Formula  Space group  Case  Functional  Remark  Result  experimental value
Pb2CrWO6  #225  -  rMS-RPBEl  -  total magnetic moment per atom 0.20 μ_B/atom  -
C8H18As2O4  C2/m  at 4 GPa  HSE06+D3  -  maximum distance from As to its first-shell neighbors 1.501 Å; relative volume change -19.40 %  -
ordered W0.5Mo0.5Pd2  #123  +4.5% shear strain between [001] and [110]  r²SCAN  -  reflectance (589 nm) 62.76 %; refractive index at 589 nm 2.389; k (589 nm) 3.765; refractive index at 193 nm 1.077; k (193 nm) 2.417  -
NbAu5  #65  +2% biaxial strain in the (001) plane  HSE06  -  near-Fermi-level density of states (DOS, window half-width ≈ 0.2 eV) 0.541 states/eV per atom; strain-induced change in total energy 3.168 meV per atom; average of the two in-plane principal stresses (tension taken as positive) 1.393 GPa  -
Sr2Pd3CuBi4  P-4m2  -1.6% uniaxial strain along [100]  HISS  -  theoretical bandgap energy 0.00 eV  -
CoPd3  #166  at 10 GPa  PET-OMat-S (machine-learned potential)  -  cell volume per atom 13.6 A^3/atom  -
MgPd5Sn  #123  -  PBEsol  -  near-Fermi-level density of states (DOS, window half-width ≈ 0.2 eV) 0.618 states/eV per atom; Hill-averaged shear modulus G_H 46.42 GPa; Hill-averaged Young's modulus 125.7 GPa; elastic stiffness c11 175.5 GPa; elastic stiffness c12 116.0 GPa; elastic stiffness c13 132.5 GPa  -
Cu2MnGeS4  I-42m  -  HSE06  -  theoretical bandgap energy 1.66 eV  Cu2MnGeS4 (orthorhombic wurtz-stannite, Pmn21): band gap 2.21 eV (powder, diffuse reflectance UV-vis-NIR)
FeCo3Pd3  #44  at 4 GPa  EAM (force field)  -  cell volume per atom 12.7 A^3/atom  -
Sr3Fe2O4Cl2  #139  -  HSE06  -  largest local spin magnetic moment μ_spin 3.717 μB  ordered moment 2.82 μB (for Fe)
LiSc2BiO6  R3  -  r²SCAN  -  cell volume per atom 12.0 A^3/atom  -
PdCo3GeSi3  #146  at 10 GPa  MS-B86bl  -  cell volume per atom 11.2 A^3/atom  -
YPt2Sn  #194  -1.5% uniaxial strain along [1-100]  r²SCAN  -  near-Fermi-level density of states (DOS, window half-width ≈ 0.2 eV) 0.410 states/eV per atom; strain-induced change in total energy 2.108 meV per atom; uniaxial stress (tension positive) -2.311 GPa  -
NaYO2  #166  -  evGW@r2SCAN  -  theoretical minimum direct band gap 7.257 eV  -
V2CoIrSi2  #115  on the lattice of Nb2CoIrSi2  HSE06  -  theoretical bandgap energy 1.38 eV  -
ordered Mg0.2Hg0.4Cd0.4Te  #160  -  PET-OMAD-S (machine-learned potential)  -  ΔH_f -0.37 eV per atom  -
TiCu2Al  #225  -2.4% biaxial strain in the (111) plane  MACE-MPA-0 (machine-learned potential)  -  cell volume per atom 13.3 A^3/atom  unstrained TiCu2Al (Fm-3m): volume 13.66 Å³/atom (diffraction)
Hf2NbS5Te  #8  -  v2-sregTM  -  theoretical bandgap energy 0.00 eV  -
AuSn  #221  -  WC  doubtful  mean Fermi speed 12.76 10⁵ m/s  -
1T-PtS2  -  +2.25% shear strain between [1-100] and [0001]  rVV10  -  strain-induced change in total energy 0.798 meV per atom; shear stress 0.583 GPa  -
Ni3Cu7  C2/m  +3% biaxial strain in the (010) plane  EAM (force field)  -  strain-induced change in total energy 7.702 meV per atom; average of the two in-plane principal stresses (tension taken as positive) 3.138 GPa  -
Cd3SbI3  Pm  -  r²SCAN  -  elastic Debye temperature θ_D 106.5 K  -
NbRu5Al4  #123  -  TM  -  cell volume per atom 13.8 A^3/atom  -
ordered MnAl1.5Ga1.5  #21  -1.2% biaxial strain in the (001) plane  PBEsol  -  maximum distance from Mn to its first-shell neighbors 2.700 Å; lattice strain perpendicular to the (001) planes 0.756 %  -
Fe6BGe2  #189  -  PBEsol+SOC  -  total magnetic moment per atom 1.39 μ_B/atom  -
CdTaNi2  #123  -  SevenNet-l3i5 (machine-learned potential)  without LO-TO splitting  highest phonon wavenumber at q = 0 (without LO–TO splitting) 203 cm⁻¹  -
Co7Ag  #225  on the lattice of Rh7Ag  PBEsol  -  total magnetic moment per atom 1.56 μ_B/atom  -
Cs2LiOsC6N6  #225  -  PBEsol  -  mass per unit volume 3.366 g/cc; mean nearest-neighbour (NN) spacing 1.621 Å; unit-cell edge length a 10.69 Å; mean distance d_avg of the 6 nearest atoms from the Os site 2.018 Å  -
Ge4Si7C  #156  +1.5% biaxial strain in the (0001) plane  r2SCAN+SOC  -  cell volume per atom 19.8 A^3/atom  -
VO2  #205  -  r²SCAN  -  mass per unit volume 5.054 g/cc; mean nearest-neighbour (NN) spacing 1.953 Å; unit-cell edge length a 4.777 Å; mean distance d_avg of the 6 nearest atoms from the V site 1.953 Å  VO2 (P21/c): density 4.65 g/cm³
In3BN4  #44  -  HSE06  -  mass per unit volume 6.420 g/cc; mean nearest-neighbour (NN) spacing 1.875 Å; unit-cell edge length a 3.203 Å; unit-cell edge length b 10.38 Å; cell length c 6.399 Å  -
C24H12Cl6  #2  -  vdW-DF-C09  -  electron effective mass m* 2.21 m_0  -